{"compound": "Fr2WOCl5", "space_group": "I4mm", "system": "(100) surface, 7.1 Å film", "method": "hybrid DFT (HSE06)", "remark": "doubtful: it includes the strain energy of another functional's geometry", "surface energy [J/m2]": 0.08}
{"compound": "Y5PtAu4", "space_group": "P4/mmm", "system": "(110) surface, 7.5 Å film", "method": "DFT-PBEsol", "density of states within about 0.2 eV of the Fermi level [states/eV per atom]": 0.835}
{"compound": "ZrNbMn4", "space_group": "P-3m1, trigonal", "method": "MACE-MPA-0 (machine-learned potential)", "volume [Å³/atom]": 13.9}
{"compound": "Sn2NiF6 (10-10)", "space_group": "P-3, trigonal", "system": "film 5.1 angstroms in thickness", "method": "PBEsol+U", "net magnetic moment [μB/atom]": 0.22}
{"compound": "Fr2CdTe2", "space_group": "Ibam, orthorhombic", "method": "hybrid DFT (HSE06)", "lattice constant a [Å]": 8.142, "lattice constant b [Å]": 15.73, "lattice constant c [Å]": 7.551}
{"compound": "Fe5Al4Si", "space_group": "P4/mmm", "system": "(101) surface, 5.5 Å film", "method": "DFT-PBEsol", "mean distance to the nearest neighbour [Å]": 2.417, "distance between the film's outermost nuclei [Å]": 5.315, "shortest distance between two atoms [Å]": 2.339}
{"compound": "delafossite ScCuO2", "space_group": "R-3m", "system": "Au substituting for Cu, 6.25% Au", "method": "B1WC", "calculated widest gap near the Fermi level [eV]": 3.586, "calculated gap between filled and empty levels [eV]": 3.586, "experiment": "undoped ScCuO2 (3-layer polytype, R-3m): optical gap 3.88 eV (powder, UV-vis absorption spectra)"}
{"compound": "YMnAu4", "system": "(110) film, about 8 Å thick", "method": "DFT (r2SCAN)", "net magnetic moment [μB/atom]": 0.76}
{"compound": "L12 Ag3In", "system": "vanadium substituting for Ag, sublattice concentration 1/24", "method": "DFT (r2SCAN)", "density of states within about 0.4 eV of the Fermi level [states/eV per atom]": 0.360, "spin polarisation near the Fermi level [%]": 10.04, "net spin moment of the cell [μB]": 2.986, "largest spin moment on one atom [μB]": 2.908}
{"compound": "chalcopyrite magnesium germanium diarsenide", "system": "Ta substituting for Ge (Ta_Ge), sublattice concentration 1/8", "method": "hybrid DFT (HSE06)", "remark": "doubtful", "calculated widest gap near the Fermi level [eV]": 0.774}
{"compound": "TiMoC2 (10-10)", "space_group": "R-3m, rhombohedral", "system": "film 3.5 angstroms in thickness", "method": "DFT (r2SCAN)", "work function [eV]": 3.78}
{"compound": "YbPb", "space_group": "P4/mmm, tetragonal", "method": "DFT-PBEsol", "formation energy [eV/atom]": -0.54, "experiment": "formation enthalpy -116.9 kJ/mol (298 K, Knudsen effusion mass spectrometry)"}